According to optB88-vdW, cubic Cu3N has a V/N of 14.0 Å³ per atom. When it is measured, the volume is 13.87 Å³/atom (diffraction).
At the r2SCAN0 level, GdFe3(BO3)4 (space group R32) shows a V/N of 9.9 Å³ per atom. Experimentally, it has a volume of 9.87 Å³/atom (297 K, diffraction).
At the revPBE+D3 level, kyawthuite (BiSbO4) (space group C2/c) shows a V/N of 13.1 Å³ per atom. As measured, BiSbO4 (C2/c) has a volume of 12.86 Å³/atom (293 K, diffraction).
At the BLYP level, C15 ZrFe2 (space group Fd-3m) shows a V/N of 15.0 Å³ per atom. In the lab, it shows a volume of 14.83 Å³/atom (diffraction).
At the MACE-MPA-0 (a learned potential that was trained on PBE), at its own relaxed structure and not DFT's level, the Pd-Ga compound Pd2Ga (space group Pnma) shows a V/N of 15.0 Å³ per atom. In the lab, it shows a volume of 14.43 Å³/atom (295 K, diffraction).
At the HSE06+D3 level, BaHo2CuO5 (space group Pnma) shows a V/N of 13.0 Å³ per atom. Experiment gives it a volume of 13.67 Å³/atom (diffraction).
At the PET-OMATPES (a learned potential that was trained on r2SCAN), at its own relaxed structure and not DFT's level, Ruddlesden-Popper Sr2TiO4 (space group I4/mmm) shows a V/N of 13.7 Å³ per atom. In experiments on it, the volume is 13.58 Å³/atom (diffraction).
According to optB86b-vdW, chalcopyrite CuGaS2 (space group I-42d) has a V/N of 18.8 Å³ per atom. Experimentally, it has a volume of 18.75 Å³/atom (diffraction).
At the optB88-vdW level, carlinite (Tl2S) shows a V/N of 30.6 Å³ per atom. As measured, it has a volume of 28.91 Å³/atom (diffraction).
At the vdW-DF3-opt2 level, orthorhombic NaBF4 shows a V/N of 11.8 Å³ per atom. Measurements on it find a volume of 12.11 Å³/atom (diffraction).
At the rVV10 level, YAuGe (space group P63mc) shows a V/N of 21.7 Å³ per atom. Experiment gives YAuGe (P63mc) a volume of 20.52 Å³/atom (diffraction).
At the DFT-r2SCAN level, Ge shows a V/N of 22.9 Å³ per atom. In experiments on it, the volume is 22.63 Å³/atom (298 K, diffraction).
At the SCAN level, erbium aluminum oxide (Er3Al5O12) (space group Ia-3d) shows a V/N of 10.5 Å³ per atom. In the lab, it shows a volume of 10.78 Å³/atom (293 K, diffraction).
At the PBE+D3 level, manganese bromide (MnBr2) (space group P-3m1) (remark: D3 may have made this false) shows a V/N of 26.0 Å³ per atom.
At the r2SCAN+D4 level, YAB (YAl3(BO3)4) (space group R32) shows a V/N of 8.9 Å³ per atom. Experimentally, YAl3(BO3)4 (R32) has a volume of 9.03 Å³/atom (diffraction).
At the optB88-vdW level, MnP-type PtGe (space group Pnma) shows a V/N of 17.0 Å³ per atom. Measurements on PtGe (Pnma) find a volume of 16.08 Å³/atom (diffraction).
At the SCAN level, tetragonal zircon BiVO4 (space group I41/amd) shows a V/N of 14.3 Å³ per atom. Experimentally, it has a volume of 14.63 Å³/atom (diffraction).
According to rev-vdW-DF2, TmNi2B2C (space group I4/mmm) has a V/N of 10.6 Å³ per atom.
According to DFT-r2SCAN, molybdenum bromide (MoBr3) (space group Pmmn) has a V/N of 31.3 Å³ per atom. Experimentally, it has a volume of 28.70 Å³/atom (298 K, diffraction).
At the DFT-HSE06 level, Si shows a V/N of 20.1 Å³ per atom. Experiment gives it a volume of 20.02 Å³/atom (300 K, diffraction).
According to revPBE+D3, Pb4(BO3)2(SO4) (space group P21/c) (remark: D3 may have made this false) has a V/N of 15.4 Å³ per atom. As measured, it has a volume of 14.55 Å³/atom (294 K, diffraction).
At the RPBE level, aluminum tungsten oxide (Al2W3O12) (space group Pbcn) shows a V/N of 16.5 Å³ per atom.
According to LAK, FeGe(OH)6 (space group P1) has a V/N of 7.8 Å³ per atom.
According to optB88-vdW, fluorite CdF2 (space group Fm-3m) has a V/N of 13.4 Å³ per atom. Measurements on it find a volume of 13.03 Å³/atom (diffraction).
According to rVV10, vanadium silicide (V5Si3) (space group I4/mcm) has a V/N of 13.1 Å³ per atom. In experiments on it, the volume is 13.21 Å³/atom (diffraction).
At the DFT-HSE06 level, CsCl-type ScPd shows a V/N of 18.0 Å³ per atom. As measured, it has a volume of 17.69 Å³/atom (diffraction).
At the DFT (LDA) level, BaCuSeF (space group P4/nmm) shows a V/N of 18.9 Å³ per atom.
At the revPBE+D3 level, 6H-B Ba3NiSb2O9 shows a V/N of 14.1 Å³ per atom. Measurements on it find a volume of 14.15 Å³/atom (diffraction).
According to revPBE, zinc selenide (ZnSe) has a V/N of 24.2 Å³ per atom. Experimentally, it has a volume of 22.76 Å³/atom (diffraction).
At the revPBE level, RDP (RbH2PO4) (space group I-42d) shows a V/N of 14.6 Å³ per atom. Measurements on RbH2PO4 (Fdd2) find a volume of 13.04 Å³/atom (diffraction).
According to DFT-PBE, Ag2GeS3 (space group Cmc21) has a V/N of 23.0 Å³ per atom. As measured, Ag2GeS3 (Cmc21) has a volume of 22.06 Å³/atom (diffraction).
At the r2SCAN+D4 level, xenotime YPO4 shows a V/N of 11.9 Å³ per atom. Experiment gives it a volume of 11.87 Å³/atom (diffraction).